Simulation summary

When the (100) surface of double perovskite LiSr2ReO6 (I4/m) (d_slab = 5.5 Å) is calculated with PBEsol, the E_vac − E_CBM is 3.99 eV.
We ran PBEsol on ThTiB4 (Cmmm) and found that its D(E) averaged from about 0.4 eV below to about 0.4 eV above E_F is 0.333 states/eV per atom.
When a neutral Pb vacancy (site 1 of 2) in Pb3Ti2SnO9 (Cmm2) (30-atom cell) is calculated with r2SCAN, the calculated widest gap in the density of states around E_F is 1.924 eV and the calculated E_gap (HOMO-LUMO) is 0.406 eV.
When the (110) surface of MnZn (Pm-3m) (4.2 Å film) is calculated with LDA, the D(E) averaged from about 0.2 eV below to about 0.2 eV above E_F is 1.456 states/eV per atom, the spin polarization near the Fermi level is -67.24 % and the maximum local spin moment is 2.954 μ_B.
When the Br_S defect (site 3 of 4) in a sheet of Hf3S4Se2 (substitution level 1/12) is calculated with WC (remark: doubtful), the total magnetization of the cell is 0.013 μ_B and the maximum local spin moment is 0.001 μ_B.
When the (11-20) surface of ordered InP0.5As0.5 (P3m1) (d_slab = 4.3 Å) is calculated with PBE, the E_vac − E_VBM is 5.43 eV.
When the Vac_W^{0} defect in WTeO6 (R-3) (biaxially strained by +1% in the (0001) plane (ordered-cell indices), supercell of 32 atoms) is calculated with LDA, the total magnetization of the cell is 6 μ_B and the maximum local spin moment is 0.758 μ_B.
When the (11-20) surface of ordered YSc0.5In0.5N2 (R-3m) (d_slab = 6.7 Å) is calculated with HSEsol, the E_vac − E_VBM is 4.04 eV.
When the Vac_Se^{0} defect (next to 1 Mo and 2 W) in NbW2MoSe8 (Pmm2) (24-atom supercell, referenced to the pure elements) is calculated with r2SCAN+rVV10, the defect formation energy is 3.48 eV.
When a (110)-oriented slab of CoPt (thickness of about 11 Å, with substitution of the outermost Pt by Si) is calculated with PBEsol, the net magnetic moment μ is 0.79 Bohr magnetons per atom.
We ran r2SCAN+D3(BJ)-ATM on the (001) surface of GeSiN2O (P2_1) (d_slab = 9.6 Å) and found that its calculated band gap is 3.17 eV.
We ran PBE on an ultrathin sheet of CdI2-type FeBr2 (P-3m1) (number of layers: 1) and found that its net magnetic moment μ is 1.33 Bohr magnetons per atom.
When rock-salt VC is calculated with rev-vdW-DF2, the D(E) averaged from about 0.4 eV below to about 0.4 eV above E_F is 0.556 states/eV per atom.
When TlSe-type TlInS2 is calculated with r2SCAN, the average volume per atom is 26.1 Å³/atom. As measured, TlInS2 (P63/mmc) has a volume of 23.43 Å³/atom (diffraction).
We ran PBE+D3(BJ) on an ultrathin sheet of SnPtSe4 (P2/m) (number of layers: 1) and found that its E_vac − E_CBM is 4.62 eV.
We ran rVV10 on ordered W0.5Mo0.5O3 (Pmn2_1) and found that its B_0 is 65 GPa.